| formula | symmetry | system | method | remark | volume [Å³ per atom] | measured |
|---|---|---|---|---|---|---|
| magnesium silicide (Mg₂Si) | Fm3̄m, cubic | ε_biax = +2% in the (111) plane | r2SCAN | - | 21.8 | unstrained Mg2Si (Fm-3m): volume 21.22 Å³/atom (diffraction) |
| half-Heusler TiPtGe | F-43m | +2% uniaxial strain along [001] | SOGGA11 | - | 18.0 | - |
| aluminum phosphide (AlP) | P4₂/mnm, tetragonal | - | MACE-MPA-0 (machine-learned potential) | - | 21.6 | - |
| RbNaAuBi | Ama2 | - | PBEsol | - | 32.7 | - |
| ordered AlP₀.₅Sb₀.₅ | Pmc2₁, orthorhombic | ε_biax = -0.5% in the (001) plane | PET-OMat-S+D3(BJ) (machine-learned potential) | - | 24.1 | - |
| SnPtS2Se2 | C2/m | -1.6% uniaxial strain along [001] | r2SCAN+D3(BJ) | - | 23.1 | - |
| Cd₅SSe₃Te | R3m, rhombohedral | [112̄0] axis strained uniaxially by +1.2% | Stillinger-Weber (force field) | - | 28.4 | - |
| CdZnSi₂Sb₂P₂ | C2, monoclinic | - | SevenNet-l3i5 (machine-learned potential) | - | 24.6 | - |
| Sr2Bi2O2S3 | C2/m | - | r2SCAN | - | 22.9 | - |
| BaMoPO₆ | P312, trigonal | - | PBEsol | not the ground state | 13.5 | - |
| dhcp palladium | - | - | MEAM (force field) | - | 14.7 | Pd (Fm-3m): volume 14.71 Å³/atom (diffraction) |
| ordered Cd₀.₅Hg₀.₅Te | P4̄m2, tetragonal | - | r2SCAN | - | 35.4 | - |
| YCo2B2 | I4/mmm | - | GAM | doubtful: it relaxed to a cell whose proportions differ from the given one's by over 8% | 10.8 | volume 11.84 Å³/atom (diffraction) |
| MgCd2Zn2Te5 | Imm2 | - | PET-OMat-S (machine-learned potential) | - | 33.2 | - |
| BaMnSO | P21/m | - | PET-OMat-S (machine-learned potential) | - | 21.5 | - |
| Al₂BP₂As | I4̄m2, tetragonal | [100] axis strained uniaxially by +2% | PET-OMat-S (machine-learned potential) | - | 18.6 | - |
| wurtzite MgTe | P63mc | -1.5% biaxial strain in the (0001) plane | LAK | - | 34.0 | unstrained MgTe (P63mc): volume 32.42 Å³/atom (diffraction) |
| ZnAl₂GeN₄ | Pm, monoclinic | - | r2SCAN | - | 10.9 | - |
| YAlF6 | Fm-3m | - | HSE06 | - | 15.7 | - |
| Si₆CSn₅ | C2, monoclinic | - | HISS+SOC | - | 22.9 | - |
| Mg2PbSnSe4 | P2/m | - | PET-MAD-S 1.6 (machine-learned potential) | - | 24.5 | - |
| ordered Ge₀.₅Si₀.₅O₂ | Cmmm, orthorhombic | - | PBEsol | - | 8.6 | - |
| NbW₂Mo | Fm3̄m, cubic | - | r2SCAN | - | 16.3 | - |
| germanium monoxide (GeO) | Imm2, orthorhombic | - | LDA | - | 18.7 | - |
| 3R-WS2 | R3m | - | SCAN+rVV10 | - | 18.0 | volume 17.74 Å³/atom (diffraction) |
| BeAg₂GeO₄ | I4̄, tetragonal | - | HISS+SOC | - | 11.7 | - |
| Y3SbBi2 | P-3m1 | - | r2SCAN+SOC | - | 30.9 | - |
| Cr5Cu | P2/m | - | r2SCAN | - | 11.4 | - |
| MgZn₂Se₃ | P3m1, trigonal | - | PET-MAD-S 1.6 (machine-learned potential) | - | 23.9 | - |
| Al₄CS₂O₂ | Cmc2₁, orthorhombic | - | rMS-RPBEl | - | 16.7 | - |
| SrMgIn2Zn2 | P-3m1 | - | optB88-vdW | - | 24.0 | - |
| La₂AsSe | P4/mmm, tetragonal | - | MS1 | - | 28.8 | - |